Computed values

| Compound | Space group | Functional | ΔE_f [eV per atom] | lab value |
|---|---|---|---|---|
| CuSbS2 | Pnma | GGA-PBE | -0.22 | formation enthalpy -126.9 kJ/mol (powder, 298 K, EMF with a Cu+ solid electrolyte) |
| MnAsO4 | C2/c | r2SCAN+U+rVV10 | -1.67 | - |
| HgI2 | Pa-3 | r2SCAN+D4 | -0.30 | HgI2 (α (red, tetragonal), P42/nmc): formation enthalpy -105.4 kJ/mol (298.15 K) |
| Cs13Fe2O5 | P2 | r²SCAN | -0.88 | - |
| YZnPSe | P6_3mc | r2SCAN+rVV10 | -1.33 | - |
| Zn3Al2Se6 | R3 | r²SCAN | -0.92 | - |
| Li2GaAlTe4 | I-4 | r²SCAN | -0.80 | - |
| As2O5 | C2/c | r²SCAN | -1.18 | As2O5 (P212121): formation enthalpy -914.6 kJ/mol (298 K) |
| half-Heusler FeTiTe | - | r2SCAN+rVV10 | -0.44 | - |
| Ti2Ag | I4/mmm | r²SCAN | -0.04 | formation enthalpy -6.901 kJ/mol, or -0.02384 eV/atom (powder, direct synthesis calorimetry) |
| cubic Rb2AgSbCl6 | - | HSEsol | -1.35 | - |
| Li2TiN2 | Pmma | HSE06 | -1.16 | - |
| RbAgPd2F6 | Pmn21 | r²SCAN | -1.71 | - |
| ordered Cs0.5K2.5As | P3m1 | r2SCAN+rVV10 | -0.46 | - |
| Li3Ni5O10 | C2/m | r2SCAN+U | -1.23 | - |
| BaAl2Te4 | I422 | r2SCAN+rVV10 | -1.05 | - |